Computed values

In the lab, ScPO4 (I41/amd) shows an optical gap of 7.5 eV (powder, exciton peak in VUV luminescence excitation spectrum). Calculations on ScPO4 (I41/a) with HSE06 hybrid DFT yield a calculated VBM–CBM gap of 6.14 eV.